| crystal | symmetry | case | method | remark | result | experimental value |
|---|---|---|---|---|---|---|
| CeNi4Si | Cmmm | +1.5% biaxial strain in the (001) plane | DFT-PBE | - | volume 14.1 Å³/atom | - |
| cubic ordered Cs$_{0.5}$K$_{0.5}$ | Pm$\bar{3}$m | -1% biaxial strain in the (001) plane | DFT-PBEsol | doubtful: the differences between the cells may be largely numerical noise or rounding | lowest optical phonon at the zone centre (negative if imaginary) 52.73 cm⁻¹ | - |
| orthorhombic ZrS$_2$ | Pca2$_1$ | - | HSE06@PBE | - | calculated smallest direct gap 2.203 eV | - |
| GeSi3 | R3m | +1.2% biaxial strain in the (0001) plane | GFN1-xTB (tight binding) | - | energy relative to the unstrained cell 3.346 meV/atom; mean in-plane stress, positive in tension 1.944 GPa | - |
| Bi2VAsO8 | I-4 | - | DFT-PBEsol | - | hole mass (harmonic mean over directions) 1.167 m_e | - |
| rhombohedral BiSbTe$_3$ | R3m | - | DFT (LDA) | - | volume 32.3 Å³/atom | - |
| trigonal ReRu$_4$Ir$_3$ | P3m1 | -2% biaxial strain in the (11-20) plane | DFT-PBEsol | - | volume 13.4 Å³/atom | - |
| tetragonal ScNbO$_4$ | P$\bar{4}$m2 | - | DFT-PBEsol | - | volume 10.4 Å³/atom | - |
| orthorhombic Ni$_3$Ag$_3$Sn$_2$ | Pmm2 | - | optB88-vdW | - | volume 16.3 Å³/atom | - |
| monoclinic TiGeSi | C2/c | - | PET-OMat-S (machine-learned potential) | - | volume 15.2 Å³/atom | - |
| orthorhombic ordered InTe$_{0.5}$S$_{0.5}$ | Fmmm | +1% biaxial strain in the (010) plane | DFT-r2SCAN | - | energy relative to the unstrained cell 1.050 meV/atom; mean in-plane stress, positive in tension 0.583 GPa | - |
| tetragonal MnPtNi$_6$ | P4/mmm | - | MACE-MPA-0 (machine-learned potential) | - | volume 11.8 Å³/atom | - |
| tetragonal BaAl$_2$ZrO$_6$ | P4/mmm | - | HSE06@PBE | - | calculated smallest direct gap 4.032 eV | - |
| monoclinic ordered W$_{0.5}$Mo$_{0.5}$O$_3$ | P2$_1$/m | -2% uniaxial strain along [001] | rev-vdW-DF2 | - | longest distance from Mo to its first shell of neighbours 2.106 Å; mean transverse strain 0.151 % | - |
| orthorhombic PdNi$_3$GeSi | Pmma | at 3 GPa | DFT-PBE | - | density of states within about 0.4 eV of the Fermi level 0.567 states/eV per atom | - |
| monoclinic Pd$_3$NiGe$_2$Si$_2$ | Pm | -1% biaxial strain in the (001) plane | DFT-PBE | - | density of states within about 0.2 eV of the Fermi level 0.278 states/eV per atom; energy relative to the unstrained cell 1.914 meV/atom; mean in-plane stress, positive in tension -1.953 GPa | - |
| Ag2CdSiSe4 | Ama2 | - | HSE06@PBE | - | calculated band gap 1.20 eV | - |
| cubic Pb$_2$NbZrO$_6$ | Fm$\bar{3}$m | +1% uniaxial strain along [110] | DFT-PBE | - | volume 14.2 Å³/atom | - |
| YGa5N6 | P-3m1 | - | DFT-r2SCAN | - | lattice constant a 3.086 Å; lattice constant c 14.95 Å; density 7.023 g/cm³; mean distance to the nearest neighbour 2.159 Å | - |
| cubic ordered GeSe$_{0.75}$S$_{0.25}$ | Pm$\bar{3}$m | - | DFT-PBE | - | bulk modulus 59 GPa | - |
| cubic SiIn | F$\bar{4}$3m | - | PET-OMAD-S (machine-learned potential) | - | energy of formation 0.49 eV/atom | - |
| MoSTe | R3m | -2.4% biaxial strain in the (0001) plane | optB88-vdW | - | energy relative to the unstrained cell 16.22 meV/atom; mean in-plane stress, positive in tension -5.122 GPa | - |
| hexagonal AlBAs$_2$ | P$\bar{6}$m2 | - | PBE+D3(BJ) | - | volume 25.1 Å³/atom | - |
| Zr2GeSiO8 | I-4 | - | DFT (LDA) | doubtful: it includes the strain energy of another functional's geometry | energy of formation -3.21 eV/atom | - |
| cubic ordered Si$_{0.875}$Ge$_{0.125}$ | P$\bar{4}$3m | - | GW (G0W0 from PBE) | - | calculated band gap 0.91 eV | - |
| tetragonal YScN$_2$ | P4/mmm | - | DFT-PBE | without LO-TO splitting | top optical phonon 512 cm-1 | - |
| lithium niobate-type FeTiO$_3$ | - | - | PET-OMat-S (machine-learned potential) | - | volume 10.9 Å³/atom | FeTiO3 (R-3): volume 10.53 Å³/atom (diffraction) |
| trigonal TaZrSe$_4$ | P$\bar{3}$m1 | - | DFT (LDA) | - | calculated band gap 0.00 eV | - |
| rhombohedral Ti$_2$ZrTa$_2$Si$_5$ | R3m | - | PET-OMAD-S (machine-learned potential) | - | shear modulus (Hill average) 45.51 GPa; Young's modulus (Hill average) 122.4 GPa; elastic constant C11 198.1 GPa; elastic constant C12 82.20 GPa; elastic constant C13 119.0 GPa; elastic constant C33 145.6 GPa | - |
| hexagonal AgCdN | P6$_3$/mmc | on the lattice of AgZnN | DFT-r2SCAN | - | density of states within about 0.2 eV of the Fermi level 0.239 states/eV per atom | - |
| cubic TiFe | Pm$\bar{3}$m | - | DFT-PBE | without LO-TO splitting | top optical phonon 243 cm-1 | - |
| anatase TiO$_2$ | I4$_1$/amd | at 2 GPa | GW (G0W0 from PBE) | - | calculated smallest direct gap 3.975 eV | TiO2 (anatase, I41/amd) at ambient pressure: smallest direct gap 3.5 eV |